{"formula": "orthorhombic La2CuGe3", "sg": "#69", "xc": "r2SCAN", "K0 [GPa]": 83}
{"formula": "orthorhombic ZrAgInAl", "sg": "#47", "xc": "r2SCAN", "K0 [GPa]": 105}
{"formula": "Mg12InSn3", "sg": "P4/mmm", "xc": "r2SCAN", "K0 [GPa]": 47}
{"formula": "Ca2CoRu3Ge4", "sg": "P-4m2", "xc": "r2SCAN", "K0 [GPa]": 107}
{"formula": "tetragonal Y2MnNi3Ge4", "sg": "#115", "xc": "r2SCAN", "K0 [GPa]": 119}
{"formula": "rhombohedral PtAl4Si", "sg": "#166", "xc": "r2SCAN", "K0 [GPa]": 107}
{"formula": "monoclinic Bi2O3", "sg": "#14", "xc": "r2SCAN", "K0 [GPa]": 37, "experimental value": "Bi2O3 (alpha, monoclinic, P21/c): bulk modulus 85.4 GPa (powder, 300 K, high-pressure synchrotron XRD)"}
{"formula": "hexagonal YNi4Ga6", "sg": "#187", "xc": "r2SCAN", "K0 [GPa]": 132}
{"formula": "monoclinic SrMg3Al", "sg": "#11", "xc": "r2SCAN", "K0 [GPa]": 33}
{"formula": "orthorhombic Y4BiS2", "sg": "#63", "xc": "r2SCAN+rVV10", "K0 [GPa]": 81}
{"formula": "Cd6SnO8", "sg": "Fm-3m", "xc": "r2SCAN", "K0 [GPa]": 132}
{"formula": "LaIn2Sb", "sg": "P4/mmm", "xc": "r2SCAN+rVV10", "K0 [GPa]": 57}
{"formula": "trigonal BaCaCu2Zn2", "sg": "#164", "xc": "r2SCAN", "K0 [GPa]": 42}
{"formula": "cubic Ti6ZnBi", "sg": "#200", "xc": "r2SCAN", "K0 [GPa]": 103}
{"formula": "triclinic Ag6BiF12", "sg": "#2", "xc": "r2SCAN", "K0 [GPa]": 52}
{"formula": "L21 Ni2ZrAl", "xc": "r2SCAN", "K0 [GPa]": 164}
{"formula": "trigonal BaSrAg2In2", "sg": "#164", "xc": "r2SCAN", "K0 [GPa]": 36}
{"formula": "tetragonal Y5Cu", "sg": "#123", "xc": "r2SCAN", "K0 [GPa]": 45}
{"formula": "CoPO4", "sg": "Pnma", "xc": "r2SCAN+U", "K0 [GPa]": 64}
{"formula": "CaLaPt2P2", "sg": "P-3m1", "xc": "r2SCAN", "K0 [GPa]": 108}
{"formula": "hexagonal Zr3RhAu2Zn3", "sg": "#189", "xc": "r2SCAN", "K0 [GPa]": 140}
{"formula": "tetragonal Ti2WSn", "sg": "#123", "xc": "r2SCAN", "K0 [GPa]": 166}
{"formula": "CaCo4Sn2Ge4", "sg": "I-42m", "xc": "r2SCAN", "K0 [GPa]": 125}
{"formula": "Al2IrO6", "sg": "P42/mnm", "xc": "r2SCAN", "K0 [GPa]": 244}